Calculated properties

Q: What does GFN1-xTB (tight binding) give for NbW2MoSe8 (P-6m2) (-1.5% equibiaxial strain in (0001))?
A: The density of electronic states g(E) within roughly 0.4 eV on either side of the Fermi level is 0.292 states/eV per atom, the strain energy Es is 4.416 meV/atom and the average in-plane stress (tensile positive) is -2.629 GPa.

In experiments on unstrained K2O (Fm-3m), the volume is 22.22 Å³/atom (diffraction).
Q: What does DFT (PBEsol) give for antifluorite dipotassium oxide (+1.6% [111] uniaxial strain)?
A: The mean atomic volume is 21.4 Å³ per atom.

Q: What does DFT (PBEsol) give for Cd2OS (P3m1)?
A: The mean atomic volume is 20.0 Å³ per atom.

Q: What does rigid-ion Morse (force field) give for MgZnGeO4 (Imma) (-2% [100] uniaxial strain)?
A: The mean atomic volume is 10.2 Å³ per atom.